Simulation summary

DFT-r2SCAN predicts that Hf₂PtGe in P2₁/m has a mean atomic volume of 18.9 Å^3/atom.

BEEF-vdW gives HfFeAl₅ in P4/mmm (at a pressure of 2.5 GPa) a mean atomic volume of 15.8 Å^3/atom.

HSE06+D3(BJ) gives UNI in P4/nmm a mean atomic volume of 22.8 Å^3/atom. When it is measured, the volume is 24.43 Å³/atom (diffraction).

DFT-HSE06 predicts that K2OsO2F4 in C2/m (remark: doubtful: two programs disagree under PBEsol) has a mean atomic volume of 15.6 Å^3/atom.

PET-MAD-S 1.6 (machine-learned potential) gives Sr₄Zn₃Si in Pmm2 a mean atomic volume of 30.5 Å^3/atom.

DFT (LDA) predicts that PdZnIn₄ in P4/mmm has a mean atomic volume of 21.0 Å^3/atom.

HSE06+D3 predicts that C₁₄H₁₂Cl₆Si₂ in P-1 (biaxial ε_∥ = +1%, (001) plane) has a mean atomic volume of 13.8 Å^3/atom. Measurements on unstrained C14H12Cl6Si2 (P-1) find a volume of 13.78 Å³/atom (293 K, diffraction).

PET-OMat-S (machine-learned potential) predicts that Pb₂CdSnS₄ in P4mm (biaxial ε_∥ = +1%, (001) plane) has a mean atomic volume of 25.6 Å^3/atom.

r2SCAN+rVV10 gives CrAg₃ in Pm-3m a mean atomic volume of 16.9 Å^3/atom.

rigid-ion Morse (force field) predicts that magnesium titanate in R32 (ordered, space group R32, 75% unlike pairs) has a mean atomic volume of 10.5 Å^3/atom. Experiment gives MgTiO3 (R-3) a volume of 10.25 Å³/atom (diffraction).

vdW-DF-C09 predicts that LiScRhPt in F-43m has a mean atomic volume of 14.7 Å^3/atom.

DFT-HSE06 predicts that Ca3ZnO in Pm-3m (-1% biaxial strain in the (110) plane) has a mean atomic volume of 22.4 Å^3/atom.

DFT (LDA) predicts that V2GaSi in P63/mmc has a mean atomic volume of 14.3 Å^3/atom.

SevenNet-l3i5+D3(BJ) (machine-learned potential) gives CsAlSe₂ in C2/c a mean atomic volume of 34.0 Å^3/atom.

DFT-PBEsol gives MnTiF6 in P-1 (-1% biaxial strain in the (010) plane) a mean atomic volume of 14.2 Å^3/atom.

DFT-PBEsol predicts that Ga5As2Sb3 in I-4m2 has a mean atomic volume of 26.1 Å^3/atom.

AM05 predicts that SnGePb4 in Cm has a mean atomic volume of 37.8 Å^3/atom.

DFT-PBEsol predicts that LaGa₂ in P6/mmm (uniaxially strained by -2% along [1-100]) has a mean atomic volume of 22.8 Å^3/atom. As measured, unstrained LaGa2 (P6/mmm) has a volume of 23.79 Å³/atom (diffraction).

DFT-PBEsol predicts that TaVNi₆ in Pmm2 has a mean atomic volume of 11.4 Å^3/atom.

DFT-r2SCAN predicts that K2SiAsP in Ima2 has a mean atomic volume of 28.4 Å^3/atom.

DFT-PBEsol gives hafnium monosulfide in I4₁md a mean atomic volume of 16.6 Å^3/atom.

DFT-PBEsol gives PtCu5 in P2/m a mean atomic volume of 12.1 Å^3/atom.

MACE-MPA-0 (machine-learned potential) gives FeCo₂Ge in P4/mmm (biaxial ε_∥ = -1.6%, (001) plane) a mean atomic volume of 11.7 Å^3/atom.

DFT-PBEsol predicts that Mg4La4CdAg3In4 in P-43m has a mean atomic volume of 24.3 Å^3/atom.